EAM (force field) run on NiAgCu2 intermetallic (R-3m) finished: Hill-averaged shear modulus GH = 29.34 GPa, aggregate Young's modulus Y (VRH) = 81.11 GPa, elastic stiffness constant C11 = 158.0 GPa, elastic stiffness constant C12 = 90.02 GPa, elastic stiffness constant C13 = 83.80 GPa, elastic stiffness constant C33 = 207.3 GPa
DFT-PBEsol run on β-N4Si3 finished: ρ_calc = 3.179 g cm⁻³, average nearest-neighbor distance ⟨dNN⟩ = 1.736 Å, lattice parameter a = 7.625 Å, unit-cell parameter c = 2.910 Å, smallest separation between any silicon atom and another atom = 1.733 Å; vs experimental value: density 3200 kg/m³ (β), a = 7.607, c = 2.911 Å (β, ceramic, sintered with BeO and MgO additions, X-ray diffraction)
rev-vdW-DF2 run on 2H-Te2W (P63/mmc) finished: Hill-averaged shear modulus GH = 33.39 GPa, aggregate Young's modulus Y (VRH) = 78.57 GPa, elastic stiffness constant C11 = 134.1 GPa, elastic stiffness constant C12 = 25.51 GPa, elastic stiffness constant C13 = 11.72 GPa; vs experimental value: Te2W (Pmn21): Young's modulus 149.1 GPa (monolayer)
DFT (LDA) run on L12 MnNi3 (Pm-3m) finished: density of states within about 0.2 eV of the Fermi energy = 1.253 states/eV per atom, spin polarization near the Fermi level = 26.01 %, maximum spin magnetic moment on a single atom = 2.685 Bohr magnetons; vs experimental value: ordered moment 3.2 μB (for Mn, ordered alloy)
DFT-PBEsol run on copper aluminum selenide CuAl2Se4 (Fd-3m) finished: Hill-averaged shear modulus GH = 25.38 GPa, aggregate Young's modulus Y (VRH) = 68.71 GPa, elastic stiffness constant C11 = 107.1 GPa, elastic stiffness constant C12 = 63.98 GPa, elastic stiffness constant C44 = 28.29 GPa, Poisson's ratio (Voigt–Reuss–Hill average) = 0.354
DFT-PBE run on TaMoCo4 (F-43m) finished: net spin moment = 0.27 μB/atom
PBE+D3(BJ) run on STeW (R3m), under 1 GPa pressure finished: relative volume change = -1.719 %
PBE+D3(BJ) run on S3SbSc (C2/m) finished: effective mass of electrons = 0.64 mₑ
PET-OMAD-S (machine-learned potential) run on niobium phosphide NbP (I41md) finished: mean atomic volume = 15.6 Å³/atom
HSE06@PBE run on gallium sulfide GaS (P63mc), at the lattice parameters of GaSe finished: computed Eg = 1.62 eV; vs experimental value: unstrained GaS (phase not stated): band gap 2.5 eV (indirect, bulk)
DFT-PBEsol run on CHfNZr (R3m), (10-10) in-plane biaxial strain of -3.6% finished: density of states within about 0.2 eV of the Fermi energy = 0.240 states/eV per atom, mean Fermi velocity ⟨vF⟩ = 8.573 10⁵ m/s, strain energy = 59.13 meV/atom, average in-plane normal stress (+ tensile, − compressive) = -22.83 GPa
MACE-MPA-0 (machine-learned potential) run on Fe4CoMnNi2 intermetallic (P4/mmm) finished: mean atomic volume = 11.5 Å³/atom
DFT-r2SCAN run on S3SeTeZn5 (Imm2), (001) in-plane biaxial strain of -1% finished: maximum distance from S to its first-shell neighbors = 2.358 Å, εzz (z normal to the (001) plane) = 1.194 %
DFT-PBEsol run on CdCs2O6S2 (R-3m) (remark: doubtful) finished: hole conductivity effective mass (directional harmonic mean) = 5.309 mₑ
rev-vdW-DF2 run on Se2Te2VW (P-6m2) finished: net spin moment = 0.13 μB/atom
SevenNet-0 (machine-learned potential) run on YInSi2O7 (C2) finished: ΔHf = -2.77 eV/atom
DFT (LDA) run on CoNiIn2 intermetallic (P4/mmm) finished: mean atomic volume = 14.3 Å³/atom
DFT-r2SCAN run on zirconium cobalt boride ZrCo3B2 (P6/mmm), uniaxial ε_[11-20] = +2%, ε⊥ = 0 (remark: without LO-TO splitting) finished: top zone-centre optical mode = 640 cm⁻¹
DFT-PBEsol run on indium aluminum sulfide InAlS3 (R3c), (0001) in-plane biaxial strain of +2% finished: effective mass of electrons = 0.13 mₑ
PBE+U run on manganese iron vanadium oxide MnFeV2O6 (R3) finished: maximum spin magnetic moment on a single atom = 4.450 Bohr magnetons
DFT (LDA) run on HfTi2O6 (I4/mmm) finished: ΔHf = -3.53 eV/atom
MACE-MPA-0 (machine-learned potential) run on MoS2Se2Ta, 2D slab, ε_biax = +1% in plane finished: strain energy = 2.193 meV/atom, mean in-plane stress (σxx + σyy)/2 (negative in compression) = 1.071 N/m
PBE+U run on CMn4O13Sr5 (Pm) finished: net spin moment = 0.70 μB/atom
DFT-r2SCAN run on yttrium oxide Y2O3 (P-4m2) finished: mean atomic volume = 15.6 Å³/atom; vs experimental value: Y2O3 (Ia-3): volume 14.90 Å³/atom (295 K, diffraction)
PET-OMat-S (machine-learned potential) run on Ge3Hf3N8 (P-6), (0001) in-plane biaxial strain of -2% finished: strain energy = 9.004 meV/atom, average in-plane normal stress (+ tensile, − compressive) = -4.800 GPa
DFT-PBE run on O4SiSn (Cmmm) finished: Hill-averaged shear modulus GH = 122.2 GPa, aggregate Young's modulus Y (VRH) = 309.8 GPa, Poisson's ratio (Voigt–Reuss–Hill average) = 0.268, aggregate compressional wave velocity VP = 8.213 km/s, transverse wave speed cT in a polycrystalline solid = 4.627 km/s
DFT-PBE run on niobium carbide Nb4C3 (R3m) finished: mean atomic volume = 12.7 Å³/atom
DFT-r2SCAN run on HfN5NbTi2Zr (Imm2) finished: mean atomic volume = 10.8 Å³/atom
SevenNet-l3i5 (machine-learned potential) run on IMn3NSn2 (R3m) (remark: doubtful: it relaxed to a cell whose proportions differ from the given one's by over 8%) finished: ΔHf = 0.04 eV/atom
optB88-vdW run on VReS4 (P-3m1) finished: net spin moment = 0.06 μB/atom
MACE-MPA-0 (machine-learned potential) run on Hf4AgZnAl6 intermetallic (C2/m) finished: bulk modulus B0 = 138 GPa
MS2 run on titanium platinum selenide TiPtSe4 (P-3m1) finished: density of states within about 0.2 eV of the Fermi energy = 0.223 states/eV per atom